* Ta4Co3Ni (Amm2): PET-OMat-S (machine-learned potential) volume 14.4 Å³/atom
* Be2Mg3Se2Te3 (R3m): DFT-PBEsol calculated band gap 1.33 eV
* CuS2 (R-3m): DFT (LDA) (remark: without LO-TO splitting) top optical phonon 293 cm-1; vs measured: CuS2 (Pa-3): highest zone-centre phonon = 512 cm⁻¹ (powder, Raman scattering in a diamond anvil cell)
* AlGa3P2As2 (R3m): DFT-PBEsol calculated band gap 1.02 eV